compound & symmetry & case & observed & method & remark & result \\
\hline
CaSe & Pm-3m & - & CaSe (phase not stated): smallest direct gap = 4.9 eV (2 K, at X) & r²SCAN & - & theoretical smallest valence-to-conduction band gap at the same k-point 1.249 eV \\
Al$_6$AsP$_5$ & Cm & -1% uniaxial strain parallel to [001] & - & r²SCAN & - & theoretical smallest valence-to-conduction band gap at the same k-point 2.047 eV \\
C2H3CuClN & P21/m & - & - & PBEsol+D3 & - & theoretical smallest valence-to-conduction band gap at the same k-point 2.674 eV \\
Mg$_4$Sn$_4$Te$_3$SSe$_4$ & P1 & - & - & HSE06 & - & theoretical smallest valence-to-conduction band gap at the same k-point 1.335 eV \\
Cd$_3$AsCl$_3$ & Pm & - & - & PBEsol & - & theoretical smallest valence-to-conduction band gap at the same k-point 0.695 eV \\
MgNb$_2$O$_5$ & Cmcm & - & - & HSE06 & - & theoretical smallest valence-to-conduction band gap at the same k-point 1.245 eV \\
C4Cl3CoO4Pb & R3 & on the lattice of C4Cl3CoO4Ge & - & r2SCAN+D3(BJ) & - & theoretical smallest valence-to-conduction band gap at the same k-point 2.180 eV \\
sulvanite Cu3NbS4 & P-43m & - & - & HSE06 & - & theoretical smallest valence-to-conduction band gap at the same k-point 3.148 eV \\
C$_{18}$H$_{12}$N$_4$ & P-1 & (001) in-plane biaxial strain of +3%, no out-of-plane cell relaxation & - & BLYP+D3(BJ) & - & theoretical smallest valence-to-conduction band gap at the same k-point 1.718 eV \\
α-Mg$_2$C$_3$ & - & +1% (001) biaxial strain & - & HSE06 & - & theoretical smallest valence-to-conduction band gap at the same k-point 3.397 eV; reciprocal of the direction-averaged inverse hole effective mass 1.157 m₀; total energy per atom referenced to zero strain 1.601 meV atom⁻¹; mean in-plane normal stress in the tension-positive convention 2.104 GPa \\
LaSO & Cmce & - & - & HSE06 & - & theoretical smallest valence-to-conduction band gap at the same k-point 3.134 eV; median energy of optical transitions 8.156 eV \\
Hg$_2$NCl & P6$_3$/mmc & - & - & HSE06 & - & theoretical smallest valence-to-conduction band gap at the same k-point 2.832 eV; reciprocal of the direction-averaged inverse hole effective mass 0.970 m₀ \\
In$_4$AsPSb$_2$ & I-4 & [001], [110] shear strain component = +0.75% & - & HSE12s & - & theoretical smallest valence-to-conduction band gap at the same k-point 0.527 eV \\
CH$_8$N$_4$O$_4$Te & P-1 & -2% (100) biaxial strain & - & HSE06+D3(BJ) & - & theoretical smallest valence-to-conduction band gap at the same k-point 4.649 eV; reciprocal of the direction-averaged inverse hole effective mass 2.666 m₀ \\
CO$_2$ & Pa-3 & - & - & LDA & - & theoretical smallest valence-to-conduction band gap at the same k-point 6.805 eV \\
Mg2In3GaO8 & R-3m & - & - & HSE06 & - & theoretical smallest valence-to-conduction band gap at the same k-point 3.617 eV \\
Sr$_2$MoO$_5$ & C2 & same cell size and shape as Ca$_2$MoO$_5$ & - & HSE06 & - & theoretical smallest valence-to-conduction band gap at the same k-point 4.598 eV \\
Pb$_3$GeSe$_4$ & R-3m & same cell size and shape as Pb$_3$SnSe$_4$ & - & mBJ & - & theoretical smallest valence-to-conduction band gap at the same k-point 0.876 eV \\
TiSe3 & Cmcm & at 1 GPa & - & HSE06+D3(BJ) & doubtful & theoretical smallest valence-to-conduction band gap at the same k-point 0.620 eV \\
BeO & Fm-3m & - & BeO (wurtzite, P63mc): band gap = 10.6 eV & PBEsol & - & theoretical smallest valence-to-conduction band gap at the same k-point 8.557 eV \\
C6H6O4 & P21 & - & - & MVS & - & theoretical smallest valence-to-conduction band gap at the same k-point 3.907 eV \\
MgLa2ZrO6 & R-3 & +0.5% biaxial strain in the (0001) plane & - & PBEsol & - & theoretical smallest valence-to-conduction band gap at the same k-point 4.248 eV \\
ScGaNb$_2$O$_8$ & P-1 & - & - & HSE06 & - & theoretical smallest valence-to-conduction band gap at the same k-point 4.914 eV \\
GaAlS$_3$ & Cmc2$_1$ & - & - & HSE12 & - & theoretical smallest valence-to-conduction band gap at the same k-point 4.006 eV; median energy of optical transitions 7.925 eV \\